Cu₂Ag₅In₃ (No. 6) by PBE+D3 → density of states within about 0.2 eV of the Fermi energy 0.334 states/eV per atom
CuSe (No. 186) by MACE-MPA-0 (machine-learned potential) → volume per atom 21 Å³ per atom; vs experiment: CuSe (P63/mmc): volume 19.31 Å³/atom (diffraction)
Sn3STe2 (P-3m1), +2% uniaxial strain along [0001], other dimensions held by DFT-PBEsol → average nearest-neighbor distance 3.037 angstrom, shortest center-to-vertex distance in the Sn coordination polyhedron 2.928 angstrom, maximum distance from Sn to its first-shell neighbors 3.149 angstrom
BiSbSe₃ (No. 160), uniaxial strain ε = -1.5% along [112̄0] by DFT (LDA) → volume per atom 26 Å³ per atom
TaNb3P4 (Cc), Cc order with 38% unlike pairs by DFT-PBE → formation energy from the elements -1.0 eV per atom
TaMoN₂ (No. 164) by DFT-PBE → formation energy from the elements -0.7 eV per atom
rock-salt SrS (Fm-3m), +1% uniaxial strain along [001] by DFT (r2SCAN) → volume per atom 28 Å³ per atom; vs experiment: unstrained SrS (Fm-3m): volume 27.26 Å³/atom (diffraction)
GeSiN₂O (No. 8), -0.75% isotropic strain within the (100) plane by DFT-PBEsol → average electron effective mass 0.41 m_e
TiMoGe₄ (No. 13) by MACE-MPA-0 (machine-learned potential) → formation energy from the elements -0.3 eV per atom
ordered Si₀.₅Ge₀.₃Sn₀.₂ (No. 160), under 0.5 GPa pressure by DFT (r2SCAN) → density of states within about 0.2 eV of the Fermi energy 0.177 states/eV per atom
β-MoGe₂ (No. 139), -0.5% isotropic strain within the (001) plane by PET-OMat-S (machine-learned potential) → lowest Γ-point phonon frequency excluding acoustic modes (imaginary reported as negative) 178.8 cm^-1
rock-salt ZnO (No. 225) by PBEsol+D3 → volume per atom 9 Å³ per atom; vs experiment: ZnO (P63mc): volume 11.90 Å³/atom (293 K, diffraction)
Pb₂TiNbO₆ (No. 123), -1.5% isotropic strain within the (001) plane by MACE-MPA-0 (machine-learned potential) → E_strained − E_unstrained 5.525 meV per atom, average of the two in-plane principal stresses (tension taken as positive) -4.567 GPa
ordered W₀.₅Mo₀.₅Se₁.₅Te₀.₅, freestanding sheet, +1.5% in-plane uniaxial strain perpendicular to the shortest lattice vector by HSE06@PBE (remark: doubtful) → conduction band minimum below the vacuum level 3.7 eV
LiAlBr₄ (No. 65) by PBE0 → calculated direct band gap 4.306 eV
TaVO4 (Cmmm), spins ferromagnetic by TPSS → density of states within about 0.4 eV of the Fermi energy 0.427 states/eV per atom, spin polarization ratio near the Fermi energy 91.97 %, largest local spin magnetic moment μ_spin 1.748 μ_B
Mg2ScV (Pmmm), spins alternating (010) planes by DFT-PBE → volume per atom 21 Å³ per atom
LiAgGeS₃ (No. 4) by PET-MAD-S 1.6 (machine-learned potential) → volume per atom 21 Å³ per atom
TiGe (No. 216) by DFT-PBEsol (remark: doubtful: the gap is so narrow that the bands may be crossed or inverted) → calculated energy band gap 0.1 eV
Zr₂HfGeO₈ (No. 8), in the Zr₂TiGeO₈ lattice by hybrid DFT (HSE06) → calculated energy band gap 5.6 eV
hexagonal Li3P (P63/mmc), +3% biaxial strain in the (0001) plane by CHGNet 0.3.0 (machine-learned potential) → E_strained − E_unstrained 7.385 meV per atom, average of the two in-plane principal stresses (tension taken as positive) 2.642 GPa
H2SnWO6 (R-3) by DFT-PBEsol → volume per atom 9 Å³ per atom
Lu2FeCoC2 (Pmmm), +2.4% biaxial strain in the (100) plane by PET-OMat-S (machine-learned potential) → E_strained − E_unstrained 16.28 meV per atom, average of the two in-plane principal stresses (tension taken as positive) 7.249 GPa
ordered AuInSe₀.₅S₁.₅ (No. 5) by AM05 (remark: doubtful: it includes the strain energy of another functional's geometry) → formation energy from the elements -0.3 eV per atom
CrTiNbN₃ (No. 156), -3% isotropic strain within the (0001) plane by optB88-vdW → magnetization M 0.4 Bohr magnetons per atom
CsNbO₃ (No. 160) by DFT-PBE → relative energy vs. the Amm2 polymorph 73.59 meV per atom
YCo₄B (No. 191) by DFT (r2SCAN) → density of states within about 0.4 eV of the Fermi energy 0.880 states/eV per atom, spin polarization ratio near the Fermi energy -57.59 %, largest local spin magnetic moment μ_spin 1.899 μ_B; vs experiment: ordered moment 1.6 μB (for Co, the larger of two different cobalt moments)
ordered Mg₀.₈₇₅Cd₀.₁₂₅O (No. 10) by DFT-PBE → average nearest-neighbor distance at the 6-coordinate Cd site 2.294 angstrom
CuPt-ordered InGaP2 (R3m), on the lattice of InAlP2 by revPBE → average electron effective mass 0.10 m_e; vs experiment: InGaP2 (partially ordered, R3m): electron mass 0.08 m_e (film, from linear shift of interface free-electron to acceptor line in GaAs/InGaP2 heterostructure, magneto-photoluminescence)
ordered CuIn₀.₅Ga₀.₅O₂ (No. 164), uniaxial strain ε = +1.5% along [0001] by DFT-PBEsol → volume per atom 12 Å³ per atom
Li2InBiS4 (C2/m) by DFT-PBEsol → ρ 4.950 g/cc, average nearest-neighbor distance 2.631 angstrom, lattice constant a 12.51 angstrom, cell length b 3.820 angstrom, cell length c 6.642 angstrom, interaxial angle β in the conventional cell 100.1 deg
Cu₂CoMnO₄ (No. 119), (001) plane strained biaxially by +1%, remaining dimensions unchanged by DFT-PBEsol → average nearest-neighbor distance 1.984 angstrom, shortest center-to-vertex distance in the Co coordination polyhedron 1.937 angstrom, maximum distance from Co to its first-shell neighbors 2.072 angstrom